Simulation summary

| Crystal | Space group | Case | Theory | Remark | Result | measured |
|---|---|---|---|---|---|---|
| EuGa2 | P6/mmm | - | GGA-PBEsol | - | density ρ 7.459 g/cm^3; mean NN distance 2.747 Å; a 4.368 Å; lattice parameter c 3.926 Å; ⟨dNN⟩ (Eu site, 12-fold coordination) 3.196 Å | a = 4.345, c = 4.52 Å (AlB2 type) |
| Sn2GeC2 | Imm2 | - | DFT-LDA | doubtful: the cells may differ in a second way, such as a distortion that only some of them made, so their differences needn't come from the stated change | average volume per atom 17.7 Å³/atom | - |
| V2BiYO8 | I-4 | - | MACE-MPA-0 (machine-learned potential) | - | softest optical mode frequency at q = 0 (negative if unstable) 76.47 cm-1 | - |
| GaInO3 | R32 | biaxially strained by -2.25% in the (0001) plane | HSE06@PBE | - | computed minimum direct energy gap 3.166 eV | unstrained GaInO3 (β-Ga2O3 type, C2/m): band gap = 3.3 eV (approximate) |
| AlTi2Se4 | Fd-3m | pressurized to 9 GPa | PET-OMat-S (machine-learned potential) | - | average volume per atom 19.8 Å³/atom | - |
| InGaS2 | I222 | - | GGA-PBEsol | - | average volume per atom 22.0 Å³/atom | - |
| ordered Cd0.5Zn0.5Te | R3m | shear strain of +2.4% between the [1-100] and [0001] directions | GGA-PBEsol | - | strain energy Es 0.873 meV/atom; shear stress σs 0.372 GPa | - |
| Zn2MgSe3 | Imm2 | +4.5% uniaxial deformation along [001], cell otherwise fixed | WC | - | harmonic mean of the directional hole effective masses 0.294 m_e; strain energy Es 10.72 meV/atom; uniaxial stress σ (positive in tension) 3.150 GPa | - |
| V4RuCo | P4/mmm | - | GGA-PBEsol | - | DOS(EF) 1.569 states/eV per atom | - |
| L10 iron platinum | P4/mmm | pressurized to 10 GPa | GGA-PBE | - | magnetic moment 1.61 Bohr magnetons per atom | FePt (P4/mmm) at ambient pressure: net moment = 1.7 μB/atom |
| Ga3O4 | Fd-3m | uniaxially strained by -0.8% along [001] | r²SCAN | - | average volume per atom 10.9 Å³/atom | - |
| NbTa2TiC4 | R3m | biaxially strained by -2% in the (0001) plane | GGA-PBEsol | - | average volume per atom 10.4 Å³/atom | - |
| SnGeSi2O8 | Pm | biaxially strained by -0.75% in the (001) plane | r2SCAN+D3(BJ)-ATM | - | average volume per atom 9.1 Å³/atom | - |
| NbVCSn | Pmm2 | pressurized to 10 GPa | GGA-PBE | - | mean density of states in a window of roughly ±0.2 eV centred on EF 0.592 states/eV per atom | - |
| In2As2AlP5 | R3m | - | GFN1-xTB (tight binding) | - | average volume per atom 22.0 Å³/atom | - |
| SnZr2HfS8 | I-4 | - | GGA-PBE | - | harmonic mean of the directional hole effective masses 0.556 m_e | - |